Calculated properties

When VBaF6 in R-3m is calculated with SevenNet-l3i5 (machine-learned potential), the volume is 14.9 Å³/atom.
We ran GGA-PBEsol on Be2Cd3Se5 in Imm2 and found that its volume is 23.1 Å³/atom.
When GaAsO3 in R3m is calculated with DFT-LDA, the effective mass of electrons is 0.37 mₑ.
When Ni2Pd2Co in I4mm is calculated with PET-OMat-S (machine-learned potential) (remark: without LO-TO splitting), the highest-frequency Γ mode without LO–TO splitting is 253 cm⁻¹.
We ran rVV10 on Al3Cr4Ta in P4/mmm and found that its magnetization M is 1.04 μB per atom.
When BiHf2As in R-3m is calculated with HSE, the minimum optical phonon frequency ω_min at the Γ point (imaginary modes negative) is 90.30 cm⁻¹.
We ran r²SCAN on VTiGe4 in F222 (+2.4% equibiaxial strain in (001)) and found that its volume is 15.7 Å³/atom.
We ran BEEF-vdW on CuCoRhIr in P3m1 (parallel magnetic moments) and found that its volume is 13.4 Å³/atom.
We ran PET-OMat-S (machine-learned potential) on Al4CuCo3 in P2/m (under uniaxial strain of +3.6% in the [001] direction) and found that its strain energy is 9.849 meV atom⁻¹ and its applied uniaxial stress (σ > 0 for tension) is 7.040 GPa.
We ran DFT-LDA on MnAu4CuGa2 in P4/mmm (remark: not the ground state) and found that its volume is 15.1 Å³/atom.
We ran BEEF-vdW on TaSe2 in R-3m and found that its volume is 24.0 Å³/atom. Experimentally, TaSe2 (P63/mmc) has a volume of 21.58 Å³/atom (diffraction).
We ran GGA-PBEsol on Ge3Si3N8 in R3 (+0.75% biaxial strain in the (0001) plane) and found that its computed smallest direct gap is 2.947 eV.
When AlZnAg2Sc4 in R-3m is calculated with HSE, the E_form is -0.37 eV/atom.
When Y2CuAgSe4 in C2/m (C2/m order with 100% unlike pairs) is calculated with r²SCAN, the orientationally averaged effective hole mass (harmonic average) is 0.422 mₑ and the total energy with respect to the Pm-ordered phase is 3.571 meV atom⁻¹.
We ran HSE on Sn2Hf3O10 in R-3m and found that its computed smallest direct gap is 4.554 eV.
When CuAg2AsS4 in Ama2 is calculated with r²SCAN, the volume is 20.7 Å³/atom.